DFT results

Calculations on Al10 Mo1 W1 (#149) with PET-OMat-S (machine-learned potential) yield an atomic volume of 15 Å³/atom. In the lab, unstrained Cr2 Fe1 O4 (spinel, Fd-3m) shows a saturation moment per atom of 0.11 μB. Calculations on Cr2 Fe1 O4 (#227) (under biaxial strain of +2% in the (001) plane) with HSE03 yield a net magnetization of 0.3 μB/atom. Calculations on Cd1 S2 Se1 Zn2 (#119) ([100] axis strained uniaxially by -1%) with Stillinger-Weber (force field) yield an atomic volume of 22 Å³/atom. With HSE06, we obtain for a sheet of Ga2 S1 Se1 (remark: doubtful) an electron affinity (EA) of 3.5 eV. With PBE, we obtain for Ba1 Mg1 O6 Sr1 Te1 (#216) a calculated density of 5.843 g/cm3, an average nearest-neighbor distance ⟨d$_{NN}$⟩ of 2.154 Å, an a-axis length of 8.131 Å and an average nearest-neighbor distance at the 6-coordinate Te site of 1.954 Å. Calculations on Ge5 P8 Si1 (#9) with r²SCAN yield an atomic volume of 22 Å³/atom. With r²SCAN, we obtain for C1 Hf2 N2 Zr1 (#44) a near-Fermi-level density of states (DOS, window half-width ≈ 0.2 eV) of 0.249 states/eV per atom. With PBE+U, we obtain for LuV4Cr3O12 (C2/m) a net magnetization of 0.1 μB/atom. Calculations on GeSSe (P3m1) with r2SCAN+rVV10 (remark: doubtful) yield a m$_h$* (harmonic average over directions) of 0.512 m0. With r²SCAN, we obtain for Hf2ZrMoN4 (P4mm) (at 6 GPa) a ΔV/V$_0$ of -2.161 %. Calculations on Ge5 Si9 (#44) (applied [100]–[001] shear of +3.38%) with Tersoff (force field) yield a strain energy per atom of 5.106 meV per atom and a σ$_{shear}$ of 2.307 GPa. Calculations on As1 Ga1 In1 N1 (#160) with MACE-MPA-0 (machine-learned potential) yield a lowest Γ-point phonon frequency excluding acoustic modes (imaginary reported as negative) of 66.17 1/cm. With MACE-MPA-0 (machine-learned potential), we obtain for HgZn2O3 (P3m1) a Voigt–Reuss–Hill shear modulus of 25.68 GPa, a modulus of elasticity (Hill average) of 71.20 GPa, a single-crystal elastic constant C11 of 145.1 GPa, a single-crystal elastic constant C12 of 76.26 GPa, a single-crystal elastic constant C13 of 76.39 GPa and a single-crystal elastic constant C33 of 203.4 GPa. In experiments on Sc2O3 (Ia-3), the band gap is 5.7 eV. Calculations on Sc2O3 (R-3c) with PBE yield a computed bandgap energy of 4.2 eV. With HSE06@PBE, we obtain for N8 Si3 Zr3 (#5) a computed lowest direct bandgap of 2.851 eV. As measured, unstrained CdGa2Se4 (I-4) has an electron mass of 0.14 m_e (single crystal, 13 K, analysis of measured exciton spectra). Calculations on defect chalcopyrite CdGa$_2$Se$_4$ (under biaxial strain of +1.5% in the (001) plane) with mBJ yield an average electron effective mass of 0.22 m0. When Ge0.875Sn0.125 (alloy, diamond cubic, biaxially strained, Fd-3m) is measured, the highest zone-centre phonon is 291.1 cm⁻¹ (film, 300 K, Raman spectroscopy). Calculations on Ge7 Sn1 (#156) (under biaxial strain of +3% in the (0001) plane) with SevenNet-l3i5 (machine-learned potential) (remark: without LO-TO splitting) yield a highest Γ-point phonon frequency of 220 1/cm. Calculations on C1 N5 Nb2 Zr4 (#164) with LDA (remark: doubtful: it includes the strain energy of another functional's geometry) yield an E$_f$ of -1.7 eV/atom. With PET-OMat-S (machine-learned potential), we obtain for Co7 Cu3 (#38) a Voigt–Reuss–Hill shear modulus of 72.84 GPa and a modulus of elasticity (Hill average) of 191.9 GPa. Calculations on S2 Se1 (#5) (33% unlike-species pairs, C2 ordering) with PBE+D3(BJ) yield an energy measured from that of the C2 ordering with an unlike-pair fraction of 67% of -11.02 meV per atom. Calculations on N5 Ta4 V1 (#187) (under biaxial strain of +1.6% in the (0001) plane) with r²SCAN yield a perpendicular strain ε$_⊥$ along the (0001) normal of -0.513 %. With MS2, we obtain for 2H-AlN (under biaxial strain of -1% in the (10$\bar{1}$0) plane) a m$_h$* (harmonic average over directions) of 0.655 m0. Calculations on I1 Mo1 P1 (#187) with PBE+D3(BJ) yield an a-axis length of 3.361 Å, a cell length c of 12.20 Å, a calculated density of 7.065 g/cm3, an average nearest-neighbor distance ⟨d$_{NN}$⟩ of 2.611 Å, a smallest first-neighbour distance of molybdenum of 2.430 Å and a longest Mo–X distance (X = first-shell neighbor) of 2.792 Å. Calculations on Ge1 Si1 (#156) with LDA yield a Voigt–Reuss–Hill shear modulus of 57.71 GPa, a modulus of elasticity (Hill average) of 141.5 GPa, a single-crystal elastic constant C11 of 171.3 GPa, a single-crystal elastic constant C12 of 51.14 GPa and a single-crystal elastic constant C13 of 35.14 GPa. Calculations on Ru3Co2Ni (P-3m1) with vdW-DF-cx yield a near-Fermi-level density of states (DOS, window half-width ≈ 0.2 eV) of 1.398 states/eV per atom, a DOS spin polarization near E$_F$ of -6.62 % and a largest atomic spin magnetic moment of 1.044 μB. Calculations on Ge1 Pb3 Se4 (#221) (constrained to the Ba$_3$GeSe$_4$ lattice) with PET-MAD-S 1.6 (machine-learned potential) yield a Voigt–Reuss–Hill shear modulus of 16.75 GPa, a modulus of elasticity (Hill average) of 40.47 GPa, a single-crystal elastic constant C11 of 49.09 GPa, a single-crystal elastic constant C12 of 10.16 GPa, a single-crystal elastic constant C44 of 15.14 GPa and a ν$_H$ of 0.208. With HSE06@PBE, we obtain for SnSi3 (P-4m2) a computed bandgap energy of 0.7 eV. Calculations on TaNb3O8 (P2/m) with SevenNet-l3i5 (machine-learned potential) yield an E$_f$ of -2.5 eV/atom. With r²SCAN, we obtain for Ge2 Hf1 O8 Zr1 (#3) (under biaxial strain of -1% in the (100) plane) an atomic volume of 12 Å³/atom. With PBE+D3(BJ), we obtain for Al2 Mg1 O6 Sn1 (#164) a calculated density of 4.317 g/cm3, an average nearest-neighbor distance ⟨d$_{NN}$⟩ of 1.890 Å, an a-axis length of 3.100 Å, a cell length c of 13.54 Å and an average nearest-neighbor distance at the 6-coordinate Mg site of 2.100 Å. With MACE-MPA-0 (machine-learned potential), we obtain for Mo1 Ru1 (#187) an atomic volume of 15 Å³/atom. Calculations on Al1 In1 N2 (#156) (under biaxial strain of +2% in the (11$\bar{2}$0) plane) with PBEsol yield a perpendicular strain ε$_⊥$ along the (11$\bar{2}$0) normal of -1.408 %.